DFT results

## face-centered cubic W
SevenNet-0 (machine-learned potential) results
atomic volume: 16.5 A^3/atom
experiment: W (Im-3m): volume 15.85 Å³/atom (298 K, diffraction)

## WTa7 (P2/m)
EAM (force field) results
atomic volume: 17.7 A^3/atom

## KBiTi2O6 (P4/mmm, #123)
PET-OMat-S (machine-learned potential) results
atomic volume: 12.2 A^3/atom

## TaMo (I4_1/amd, #141)
EAM (force field) results
atomic volume: 16.6 A^3/atom